Calculated properties

vdW-DF-C09 predicts that C40 TaGe2 has a cell volume per atom of 16.1 Å3/atom. In experiments on it, the volume is 15.79 Å³/atom (diffraction).
hybrid DFT (HSE06) gives Ge13C in I-4m2 (-2% biaxial strain in the (001) plane) a cell volume per atom of 20.6 Å3/atom.